Simulation summary

## tetragonal Na2HgI4 (I-4, No. 82), -1% biaxial strain parallel to (001)
HSE06@PBE results
theoretical energy band gap: 3.21 eV

## WMoS4 (P-6m2)
HSEsol results
theoretical energy band gap: 1.39 eV
experiment: WMoS4 (alloy, P63/mmc): band gap 1.4 eV (photoluminescence at ambient conditions)